Calculated properties

Ca₄MgSe₅ (space group R3̄m), neutral selenium vacancy (site 2 of 3), 40-atom cell
functional: optB88-vdW
calculated largest Eg near the Fermi energy: 1.439 eV
calculated HOMO-LUMO energy gap ΔEHL: 0.402 eV

ordered ZnIn₀.₅Al₁.₅O₄ (space group R3̄m), germanium replacing indium, 1 in 4
functional: DFT (LDA)
calculated largest Eg near the Fermi energy: 2.625 eV
calculated HOMO-LUMO energy gap ΔEHL: 0.000 eV

Cd₂HgSe₂Te (space group Cm), phosphorus replacing selenium (next to 2 Cd and 2 Hg), 1 in 12
functional: DFT-HSE06
calculated largest Eg near the Fermi energy: 0.776 eV
calculated HOMO-LUMO energy gap ΔEHL: 0.000 eV

chalcopyrite cadmium germanium phosphide, gold replacing germanium, 1 in 10
functional: DFT-PBEsol
calculated largest Eg near the Fermi energy: 0.537 eV
calculated HOMO-LUMO energy gap ΔEHL: 0.000 eV
experiment: undoped CdGeP2 (I-42d): band gap = 1.8 eV

SnSiO₃ (space group R3̄), neutral oxygen vacancy, 30-atom cell
functional: DD-RSH-CAM
calculated largest Eg near the Fermi energy: 2.674 eV
calculated HOMO-LUMO energy gap ΔEHL: 2.674 eV

cesium tetrachloromanganate(II) (space group C2/m), neutral interstitial oxygen atom, 28-atom cell
functional: HSEsol
calculated largest Eg near the Fermi energy: 4.037 eV
calculated HOMO-LUMO energy gap ΔEHL: 4.037 eV
net spin magnetic moment per cell: 0.000 μB
maximum spin magnetic moment on a single atom: 4.504 μB

Al₃BP₂As₂ (space group Pmm2), tellurium replacing phosphorus (next to 4 Al), 1 in 18
functional: DFT-HSE06
calculated largest Eg near the Fermi energy: 1.300 eV
calculated HOMO-LUMO energy gap ΔEHL: 0.000 eV

VNCl₄ (space group P1̄)
functional: HSE06+D3(BJ)
calculated largest Eg near the Fermi energy: 2.640 eV
calculated HOMO-LUMO energy gap ΔEHL: 2.640 eV